Computed values

r²SCAN run on TiNbAs2Cl2 [P2/m, #10] finished: density of states within about 0.4 eV of the Fermi energy = 0.475 states/eV per atom
HSE06 run on Zn4S2SeTe [P3m1, #156] finished: calculated minimum vertical band gap = 1.311 eV
PET-OMAD-S (machine-learned potential) run on ordered Zr0.25Ti0.75Si [Pmmm, #47] finished: ΔHf = -0.60 eV atom⁻¹
PBEsol run on Ca2FeMoO6 [P21/c], -1.5% biaxial strain in the (010) plane (remark: doubtful) finished: volume per atom = 10.5 Å³ per atom; vs experiment: unstrained Ca2FeMoO6 (P21/c): volume = 11.52 Å³/atom (diffraction)
PBEsol run on platinum monogermanide (PtGe) [R-3m, #166] finished: volume per atom = 20.6 Å³ per atom; vs experiment: PtGe (Pnma): volume = 16.08 Å³/atom (diffraction)
PBE+D3(BJ) run on brucite-type H2CdO2 finished: unit cell dimension a = 3.553 angstrom, unit cell dimension c = 4.583 angstrom, density ρ = 4.853 g/cc, mean nearest-neighbour distance = 1.247 angstrom, shortest O–X distance (X in the first shell) = 0.976 angstrom, longest O bond length in the first coordination shell = 0.976 angstrom; vs experiment: a = 3.48, c = 4.67 Å (CdI2 type), density = 4790 kg/m³ (trigonal, 288 K)
PBE run on Co5Cu3 [P-6m2], -2.4% biaxial strain in the (0001) plane (remark: doubtful) finished: strain energy = 18.28 meV/atom
HSE06@PBE run on Sn2PNCl2, two-dimensional (2D) nanosheet finished: calculated E_gap = 1.48 eV